lead zinc germanide PbZn2Ge2 (space group I4/mmm) by PBEsol → theoretical band gap 0.00 eV
Pd4Ni3 intermetallic (space group R-3m), +3% equibiaxial strain in (0001) by PBEsol → magnetic moment 0.51 μB/atom
Fe2Pt3Ni3 intermetallic (space group P4mm), [001] axis strained uniaxially by -1% by PBE → magnetic moment 1.14 μB/atom
CuIn2 (space group P-3m1), at 4 GPa by r2SCAN → density of states within about 0.2 eV of the Fermi level 0.302 states/eV per atom, mean Fermi velocity 11.67 10⁵ m/s
ordered Si0.5Ge0.125Sn0.375 (space group Cm), [100] axis strained uniaxially by -2% by PET-MAD-S 1.6 (machine-learned potential) → volume 25.4 Å³/atom
ordered In0.25Al0.5Ga0.25As0.75Sb0.25 (space group Cm), ordering with Cm symmetry, 46% of pairs unlike by PBEsol (remark: doubtful: it relaxed to a cell whose proportions differ from the given one's by over 8%) → volume 25.5 Å³/atom
AlCu intermetallic (space group Pm-3m), P4/mmm symmetry prior to optimization by r2SCAN → density of states within about 0.2 eV of the Fermi level 0.290 states/eV per atom, mean Fermi velocity 9.108 10⁵ m/s, energy relative to the CsCl type structure 0.00 meV/atom
wurtzite AlSb (space group P63mc), -4.5% equibiaxial strain in (0001) by PET-OMAD-S (machine-learned potential) → volume 27.2 Å³/atom [observed: unstrained AlSb (F-43m): volume 28.86 Å³/atom (diffraction)]
potassium cadmium chloride KCdCl3 (space group Pm-3m) by PET-OMAD-S (machine-learned potential) → lowest optical phonon at the zone centre (negative if imaginary) -29.26 cm⁻¹
GeSiTaTi (space group Pmmm), -3% equibiaxial strain in (010) by WC → density of states within about 0.2 eV of the Fermi level 0.429 states/eV per atom, energy relative to the unstrained cell 38.36 meV/atom, mean in-plane stress, positive in tension -13.95 GPa
La8O8STe3 (space group P4/mmm) by PBEsol → theoretical smallest direct gap 1.984 eV
GaGe2SbSe5 (space group P3m1) by LDA (remark: doubtful: it includes the strain energy of another functional's geometry) → formation energy -0.28 eV/atom
ordered In0.25Ga0.75P (space group R3m), +1.6% equibiaxial strain in (11-20) by PBE → theoretical band gap 0.81 eV
Sn2InN (space group P63/mmc) by PBEsol → volume 20.1 Å³/atom
GaP (space group R-3m), +1% biaxial strain in the (11-20) plane by PBEsol → energy relative to the unstrained cell 2.262 meV/atom, mean in-plane stress, positive in tension 1.769 GPa
413 MAX phase AlN3Ti4, [11-20] axis strained uniaxially by +2.4% by PBE → energy relative to the unstrained cell 6.677 meV/atom, uniaxial stress, positive in tension 8.019 GPa
ordered Hf0.5Zr0.5N (space group Pmma) by PET-MAD-S 1.6 (machine-learned potential) → energy relative to the C2/m order 3.468 meV/atom
ordered Ga0.5In0.5As0.5Sb0.5 (space group R3m) by optB86b-vdW → density of states within about 0.2 eV of the Fermi level 0.120 states/eV per atom
1T-HfS2 (space group P-3m1) by mBJ → theoretical smallest direct gap 2.521 eV
PtZn intermetallic (space group P63/mmc) by revTPSS → mean Fermi velocity 5.484 10⁵ m/s
HfS2Se2Sn (space group Cm) by PBEsol → lattice constant a 12.81 Å, lattice constant b 7.480 Å, lattice constant c 7.322 Å, density 5.911 g/cm³, mean distance to the nearest neighbour 2.579 Å, β of the conventional cell 123.7 °
AlB2Sb3 (space group Imm2) by PBE (remark: without LO-TO splitting) → highest zone-center phonon 546 cm-1
hafnium cobalt germanide HfCo6Ge6 (space group P6/mmm) by rev-vdW-DF2 → density of states within about 0.4 eV of the Fermi level 0.686 states/eV per atom
In5AlN6 (space group R3), -1.2% biaxial strain in the (0001) plane by HSE06@PBE → theoretical band gap 1.07 eV
lead cadmium sulfide PbCdS2 (space group R3m) by PBE → theoretical smallest direct gap 1.518 eV
Ga3P2As (space group Imm2) by PBEsol → volume 20.9 Å³/atom
HfTi3O8 (space group C2/m) by PBEsol → theoretical band gap 1.85 eV
ordered Ba0.5Sr0.5Al4 (space group Cmmm), [100] axis strained uniaxially by -1.6% by SevenNet-0 (machine-learned potential) → energy relative to the unstrained cell 0.479 meV/atom, uniaxial stress, positive in tension -0.420 GPa
monoclinic LiO3V (space group C2/c), [001] axis strained uniaxially by +1.5% by PBEsol → longest distance from Li to its first shell of neighbours 2.293 Å, mean transverse strain -0.543 %
Ti2Co3Al3 (space group P-4m2), -0.75% biaxial strain in the (001) plane by PBE → lattice constant a 3.666 Å, lattice constant c 7.879 Å, density 5.543 g/cm³, mean distance to the nearest neighbour 2.594 Å, shortest distance from Ti to its first shell of neighbours 2.592 Å, longest distance from Ti to its first shell of neighbours 2.748 Å
zirconium titanium niobium nitride Zr2Ti2NbN5 (space group Immm), biaxially strained by +3% in the (100) plane, cell otherwise fixed by r2SCAN → theoretical band gap 0.00 eV
Zn2SiO4 (space group Fd-3m) by r2SCAN → formation energy -2.16 eV/atom [observed: Zn2SiO4 (willemite, R-3): formation enthalpy -379.8 kcal/mol (298 K)]